DFT results

Task: estimate the PBEsol result for cubic perovskite europium titanate (external pressure of 6 GPa).
Answer: volume per atom 11.3 Å³ per atom
Experimentally, EuTiO3 (Pm-3m) at ambient pressure has a volume of 11.91 Å³/atom (diffraction).

Q: What does BLYP+D3(BJ) give for B₂NP (No. 187) (external pressure of 2 GPa)?
A: The electron effective mass m* is 0.12 m_e.

Task: estimate the revPBE result for SrZn₂Ge₂ (No. 139) (under biaxial strain of +2% in the (001) plane).
Answer: DOS within ~0.2 eV of EF 0.222 states/eV per atom

Task: estimate the GFN1-xTB (tight binding) result for In3PAs2 (Cmc21).
Answer: B0 58 GPa